Simulation summary

Crystal  Space group  Theory  B_0 [GPa]  observed
HfWO4  Cmmm  DFT-PBEsol  254  -
WNbTa2O8  No. 2  PET-OMAD-S (machine-learned potential)  263  -
PdSeS  No. 14  PET-OMAD-S (machine-learned potential)  36  -
PdNiPt2Ir4Si8  No. 8  PET-OMat-S (machine-learned potential)  188  -
VTiSi4  No. 38  PET-OMAD-S (machine-learned potential)  145  -
MoCrW4N6  No. 1  PET-OMat-S (machine-learned potential)  347  -
Sr6SiGeO2  No. 44  DFT-PBEsol  51  -
cubic aluminum nitride  No. 216  PET-OMat-S (machine-learned potential)  190  AlN (wurtzite, P63mc): bulk modulus 208 GPa (powder, high-pressure XRD)
CdSnTe3  R3m  PET-OMat-S (machine-learned potential)  42  -
Au3CuSn4  No. 164  PET-MAD-S 1.6 (machine-learned potential)  80  -
CuCo2  No. 10  PET-OMat-S (machine-learned potential)  178  -
SrZnOS (strontium zinc oxysulfide)  No. 63  DFT-PBEsol  74  -
PbBi3K2  No. 166  PET-OMat-S (machine-learned potential)  26  -
YAlO3 (yttrium orthoaluminate)  No. 155  DFT-PBE  171  YAlO3 (Pnma): bulk modulus 192 GPa
CoFeB2  No. 31  PET-OMat-S (machine-learned potential)  275  -
Ga3InY2N6  No. 157  PET-OMAD-S (machine-learned potential)  137  -